Simulation summary

BaO2(001) on a tetragonal BaTiO3(210) substrate
functional: r2SCAN+rVV10
work of separation: 1.15 J/m²
shortest distance across: 2.05 Å
interface dipole: -0.698 eV

Co(10-10)/1L BiOI junction
functional: r2SCAN+rVV10
unrelaxed work of separation: 0.692 J/m²
spacing: 2.58 Å
work function of the contact: 4.86 eV
change of vacuum level on adding the sheet: -0.665 eV

LaCuOS(102) on a TlBr(110) substrate, fit 2
functional: r2SCAN+rVV10
work of separation: 0.768 J/m²
shortest distance across: 2.51 Å
interface dipole: -0.0183 eV

1L-CaI2/1L-HfSSe
functional: HSE06 with r2SCAN's spin-orbit shift
calculated lower sheet's gap: 1.41 eV
calculated upper sheet's gap: 4.65 eV

SiC(110) (F-43m) on a t-HfO2(100) substrate
functional: r2SCAN+rVV10
work of separation: 2.33 J/m²
shortest distance across: 1.66 Å
interface dipole: 2.64 eV

Sn(100) coating on HfO2(210) (polar orthorhombic hafnia structure)
functional: r2SCAN+rVV10
spacing: 2.20 Å

LiNi4Cd8 in I4/mmm
functional: r2SCAN
formation energy: -0.04 eV/atom

1L-MoxW1−xS2 (x = 0.25)/1L-PtSeS
functional: r2SCAN+rVV10 with HSE06 band edges
remark: this method failed a lab check: barrier for holes
hole barrier from the lower sheet into the upper: -0.748 eV

CdSnAs2(110) on a BaSnO3(110) substrate
functional: r2SCAN+rVV10
work of separation: 1.19 J/m²
shortest distance across: 2.08 Å
interface dipole: 0.435 eV

Pm-3m TiTc(111) on Pmn21 Ag3PS4(010)
functional: r2SCAN+rVV10
shortest distance across: 2.33 Å
interface dipole: -1.65 eV

AuNi on an a-HfO2 substrate
functional: r2SCAN with HSE06 band edges
remark: a learned potential made the glass; doubtful
hole barrier: 3.26 eV

R-3 MgPdF6(01-12) on P63mc AlN(11-20)
functional: r2SCAN+rVV10
work of separation: 2.05 J/m²
shortest distance across: 1.72 Å
interface dipole: 2.25 eV

Fe5Co3 in Im-3m, No. 229, partner: MgO(001), face: (1 0 0)
functional: a learned potential, on a structure that it relaxed and DFT didn't
work of adhesion to MgO(001) by a learned potential, on a structure that it relaxed and DFT didn't: 1.92 J/m²
wetting ratio with MgO(001) by a learned potential, on a structure that it relaxed and DFT didn't: 0.32

Tm2NbCo2 in Immm, No. 71
functional: r2SCAN
bulk modulus: 103 GPa

1L-PtSe2/1L-PtTeSe
functional: HSE06 with r2SCAN's spin-orbit shift
calculated lower sheet's gap: 1.13 eV
calculated upper sheet's gap: 1.74 eV

monolayer HfS2 on Ti(11-20)
functional: r2SCAN+rVV10
remark: the sheet didn't stay whole
unrelaxed work of separation: 3.60 J/m²
spacing: 1.38 Å
work function of the contact: 3.26 eV
change of vacuum level on adding the sheet: 1.82 eV

β-AlGaO3/β-(AlxGa1−x)2O3 (x = 0.25) heterojunction on β-Ga2O3(010)
functional: a dielectric-dependent hybrid+SOC
remark: this method failed a lab check: barrier for holes
hole barrier from the first layer into the second: -0.0777 eV

I41/a CaZnF4(112) on Cmc21 K2Se3(110)
functional: r2SCAN+rVV10
work of separation: 0.582 J/m²
shortest distance across: 2.40 Å
interface dipole: 0.945 eV

Cu with Fe in solid solution (650 K)
functional: r2SCAN
free energy of segregation to grain boundaries: -0.149 eV
segregation energy at the deepest site: -0.138 eV
volume added per dissolved atom: 1.30 Å³

Fm-3m Pb(111) on C2/m Zn2V2O7(021)
functional: r2SCAN+rVV10 with HSE06 band edges
remark: this method failed a lab check: a barrier's change between two metals on one substrate
electron barrier: 0.366 eV
hole barrier: 3.09 eV

V in Im-3m, No. 229
functional: r2SCAN
volume: 13.3 Å³/atom
experiment: volume = 13.86 Å³/atom (diffraction)

YCuS2(100)/CdTe(100) interface
functional: r2SCAN+rVV10 with HSE06 band edges
valence offset (film less substrate): -0.634 eV
conduction offset (film less substrate): 0.726 eV

GaP(111)B contacted by hexagonal Co(0001)
functional: r2SCAN+rVV10 with HSE06 band edges
remark: this method failed a lab check: a barrier's change between two metals on one substrate
electron barrier: 1.27 eV
hole barrier: 0.945 eV

Th(100) on a PrN(100) substrate
functional: r2SCAN+rVV10
shortest distance across: 2.33 Å
interface dipole: 0.603 eV

P42/ncm AuI(001) on P63/mmc SrIn2P2(0001), fit 2
functional: r2SCAN+rVV10 with HSE06 band edges
valence offset (film less substrate): -0.456 eV
conduction offset (film less substrate): 0.644 eV

Rh(100) on a TiAlN2(001) [rock salt (100)] substrate
functional: r2SCAN+rVV10
work of separation: 4.06 J/m²
shortest distance across: 2.11 Å
contact potential: 3.53 eV

Cu2HgGeS4(110) on a RbLaSe2(10-14) substrate
functional: r2SCAN+rVV10
work of separation: 0.511 J/m²
shortest distance across: 2.35 Å
interface dipole: 1.32 eV

cubic HfO2(111) on a hexagonal GaN(10-10) substrate
functional: r2SCAN+rVV10
work of separation: 1.75 J/m²
shortest distance across: 1.92 Å
interface dipole: -0.0834 eV

RuAl(110) on a Zr3GeO8(001) substrate
functional: r2SCAN+rVV10
shortest distance across: 1.78 Å
interface dipole: 0.00616 eV

KNbO3/Ba0.5Sr0.5Hf0.25Ti0.75O3 heterojunction on KNbO3(001)
functional: a dielectric-dependent hybrid+SOC
hole barrier from the first layer into the second: -0.0628 eV
calculated first layer's gap: 2.89 eV
calculated second layer's gap: 3.50 eV

V3Sb(110) on an AlAs(110) substrate
functional: r2SCAN+rVV10
shortest distance across: 2.48 Å
interface dipole: -0.621 eV

SnSe(100) (Pnma) on a SrIn2P2(10-10) substrate
functional: r2SCAN+rVV10
work of separation: 0.433 J/m²
shortest distance across: 2.83 Å
interface dipole: 0.253 eV